DFT results

compound  space group  system  method  remark  result  experiment
Ca$_4$Hf$_3$O$_{10}$  I4/mmm, #139  -  HSE  doubtful: two programs disagree under PBEsol  unit-cell parameter c 28.19 Å  -
cubic inverse perovskite Ca$_3$GeO  -  -  HSE  -  calculated E$_g$ (direct) 0.495 eV; Voigt–Reuss–Hill shear modulus 54.69 GPa; isotropic Young's modulus in the Voigt–Reuss–Hill (VRH) scheme 127.0 GPa; single-crystal elastic constant C11 134.7 GPa; single-crystal elastic constant C12 26.43 GPa; single-crystal elastic constant C44 55.05 GPa  Ca3GeO (Imma): optical gap = 0.8 eV (from a Tauc plot for a direct gap, at room temperature, by diffuse reflectance, on a pressed powder)
La2NiGa10  I4/mmm  -  WC  -  D(E) averaged from about 0.4 eV below to about 0.4 eV above E$_F$ 0.276 states/eV per atom  -
Pb3Hg2S5  C2/m  -  DFT-LDA  -  mean atomic volume 22.9 Å^3/atom  -
Pb$_7$SnSe$_8$  Fm$\bar{3}$m, #225  in the unit cell of Pb$_7$SnS$_8$  GGA-PBEsol  -  bulk modulus 83 GPa  -
MgNi2Te3  P6322  +0.8% biaxial strain in the (0001) plane  PET-OMat-S (machine-learned potential)  -  total energy per atom referenced to zero strain 0.849 meV atom⁻¹; avg. in-plane stress (+ = tension) 0.827 GPa  -
EuMg$_2$La  Fm$\bar{3}$m, #225  -  SOGGA  -  heat of formation -0.08 eV atom⁻¹  -
Ti2CuAl2  R3m  +2% uniaxial strain along [0001], other dimensions held  BEEF-vdW  -  D(E) averaged from about 0.2 eV below to about 0.2 eV above E$_F$ 0.865 states/eV per atom  -
Nb2V2Pt  P2/m  -  AM05  doubtful: it includes the strain energy of another functional's geometry  heat of formation -0.16 eV atom⁻¹  -
IrGe2  Fm-3m  -  BEEF-vdW  without LO-TO splitting  highest optical phonon frequency at Γ 169 1/cm  -
CrAl  Fd$\bar{3}$m, #227  -  r²SCAN  -  mean atomic volume 13.8 Å^3/atom  -
Ni$_2$B  P6$_3$/mmc, #194  -  SCAN  doubtful: it includes the strain energy of another functional's geometry  heat of formation -0.08 eV atom⁻¹  Ni2B (tetragonal, I4/mcm): formation enthalpy = -63.8 kJ/mol (298 K)
PICl$_6$  P$\bar{4}$2$_1$m, #113  at 8 GPa  TASK  -  median optical excitation energy 9.455 eV  -
BiInF6  R-3  -  r²SCAN  -  cell length a 5.418 Å; unit-cell parameter c 15.55 Å; density ρ 5.515 g/cm³; average nearest-neighbor distance 2.108 Å  -
Ti$_3$Cu$_4$  I4/mmm, #139  under biaxial strain of +2.4% in the (001) plane  r²SCAN  -  cell length a 3.191 Å; unit-cell parameter c 19.41 Å; density ρ 6.683 g/cm³; average nearest-neighbor distance 2.609 Å; distance from titanium to the closest atom in its first coordination shell 2.618 Å; distance from Ti to its farthest first-shell neighbor 3.191 Å  unstrained Ti3Cu4 (I4/mmm): a = 3.12, c = 19.94 Å (diffraction)
CuInSn$_2$O$_6$  R3, #146  -  MACE-MPA-0 (machine-learned potential)  -  mean atomic volume 12.8 Å^3/atom  -
Ti$_8$Ir  I4/mmm, #139  at 12 GPa  GGA-PBEsol  -  mean atomic volume 14.7 Å^3/atom  -
Pd$_3$In$_2$Sn$_3$  R$\bar{3}$m, #166  at 5 GPa  PBEsol+DMFT  -  largest lasting magnetic moment of any d shell in the paramagnetic regime 0.014 μ_B; largest equal-time local magnetic moment of any d shell 0.658 μ_B; quasiparticle mass renormalisation 1.008  -
CsScTe$_2$  P6$_3$/mmc, #194  -  evGW@r²SCAN  -  calculated E$_g$ (direct) 3.133 eV  -
Ag$_2$SnTe$_3$  Cmc2$_1$, #36  -  PET-MAD-S 1.6 (machine-learned potential)  -  Voigt–Reuss–Hill shear modulus 11.58 GPa; isotropic Young's modulus in the Voigt–Reuss–Hill (VRH) scheme 31.79 GPa; ν (Hill average) 0.373; aggregate compressional wave velocity V$_P$ 3.113 km s⁻¹; v$_t$ (polycrystal) 1.402 km s⁻¹; θ$_D$ from the mean sound velocity 145.8 K  -
Sc$_2$MnAgC  P4/mmm, #123  shear strain of +2.25% between the [001] and [110] directions  MVS  -  calculated electronic band gap 0.00 eV  -
Co5Ni4  I4/mmm  +0.75% shear strain between [001] and [110]  r²SCAN  -  magnetic moment 1.29 μB/atom  -
In$_2$AlBP$_4$  Amm2, #38  -  GGA-PBEsol  -  onset of the high-absorption region (α ≥ 10/μm) 1.945 eV; optical reflectance for 589 nm light 36.04 %; n(589 nm) 3.900; extinction coefficient at 589 nm 0.617; n(193 nm) 1.224; extinction coefficient at 193 nm 2.599  -
MoAu$_5$  Cmmm, #65  -  r²SCAN  not the ground state  mean atomic volume 17.6 Å^3/atom  -
Rh4Co5Ni  P-6m2  +1% uniaxial strain along [11-20]  GGA-PBEsol  -  magnetic moment 1.01 μB/atom  -
MgIrRuCoC  Pmmm  -  HSE  -  D(E) averaged from about 0.2 eV below to about 0.2 eV above E$_F$ 0.301 states/eV per atom; Voigt–Reuss–Hill shear modulus 152.1 GPa; isotropic Young's modulus in the Voigt–Reuss–Hill (VRH) scheme 379.6 GPa; ν (Hill average) 0.248; aggregate compressional wave velocity V$_P$ 6.512 km s⁻¹; v$_t$ (polycrystal) 3.772 km s⁻¹  -
FeIn$_2$  Fddd, #70  -  HSE  not the ground state  magnetic moment 0.92 μB/atom  -
Hf3VS2Se6  P3m1  -  DFT-LDA  -  D(E) averaged from about 0.4 eV below to about 0.4 eV above E$_F$ 0.343 states/eV per atom; electron spin polarization in an energy window around E$_F$ 53.11 %; largest local magnetic moment (spin contribution) 1.132 μ_B  -
huanzalaite (MgWO$_4$)  -  -  mBJ  -  orientationally averaged effective hole mass (harmonic average) 3.056 m0  -
trigonal LuScH₂ClI₃  P3m1  -  HSE06+D3  -  density ρ 5.653 g/cm³; average nearest-neighbor distance 2.558 Å; cell length a 3.788 Å; unit-cell parameter c 30.16 Å; average of the 3 shortest interatomic distances from the Lu site 2.188 Å  -
Sc$_4$PtCo$_2$Ga  R$\bar{3}$m, #166  -  DFT-LDA  -  D(E) averaged from about 0.2 eV below to about 0.2 eV above E$_F$ 0.722 states/eV per atom; largest local magnetic moment (spin contribution) 0.000 μ_B  -
GeAsSe  Pnna, #52  -  revTPSS  doubtful  orientationally averaged effective hole mass (harmonic average) 0.725 m0  -